First-principles data

orthorhombic LuFeO₃ by r²SCAN => largest atomic moment 3.80 μB, magnetisation 0.00 T, lead of parallel spins over the best other order -270 meV per magnetic atom; vs observed: saturation magnetisation = 0.0119 T (orthorhombically distorted perovskite); LuFeO3 (P63cm): ordered moment = 2.84 μB (for Fe, at 6 K, by neutron diffraction, on a bulk sol-gel sample)
double perovskite Y₂CoRuO₆ by r2SCAN+U => largest atomic moment 2.57 μB, magnetisation 0.00 T, lead of parallel spins over the best other order -30 meV per magnetic atom; vs observed: ordered moment = 1.71 μB (for Co)
YFe2O4 in P21/m by r2SCAN+U => density 4.98 g/cm³, energy above competing phases 36 meV/atom
orthorhombic Sr₂MnAlO₅ in Pmc2₁, #26 by r²SCAN => density 4.76 g/cm³, cohesive energy 5.67 eV/atom
orthorhombic LaScTe₃ in Pnma, #62 by BEEF-vdW => net magnetic moment 0.0 μB/atom
Fe2Ge2Se7 in C2 by r²SCAN => largest atomic moment 3.48 μB, magnetisation 0.00 T, lead of parallel spins over the best other order -198.5 meV per magnetic atom
orthorhombic Y₃Ru₂Si₃ in Cmcm, #63 by r²SCAN => density 5.96 g/cm³, energy above competing phases -7 meV/atom, cohesive energy 5.78 eV/atom, states at Fermi level 0.38 per eV per atom
BaBe4As2Se2 in Amm2 by rev-vdW-DF2 => formation energy -0.7 eV/atom
orthorhombic thallium oxychloride in Pmmn, #59 by r²SCAN => calculated excess of a free layer's least direct gap over its band gap 0.32 eV, depth of a free layer's highest filled level below the vacuum's 7.82 eV, step in the vacuum level across a free layer 0.00 eV, calculated excess of a free layer's band gap over the crystal's 0.28 eV, net moment of a free layer 0 μB per nm²
cubic CeIrSi in P2₁3, #198 by PBE => calculated band gap 0.0 eV
SrEuRh4As4 in P4/mmm by r²SCAN => calculated band gap 0.0 eV
monoclinic nitrosyl iodide in C2/m, #12 by HSE06 => calculated least direct gap 1.75 eV
K3CuS2 in Ibam by HSEsol => formation energy -1.0 eV/atom
hexagonal Rb₂Ni₃S₄ in P6₃/mmc, #194 by PBE => formation energy -0.7 eV/atom
rhombohedral Gd₂Co₁₇ in R3̄m, #166 by r²SCAN => shear modulus 60 GPa, Young's modulus 159 GPa
cubic Sm₃BiN in Pm3̄m, #221 by PBEsol => energy to lift an f electron into the empty bands, in the Hubbard-I limit 5.3 eV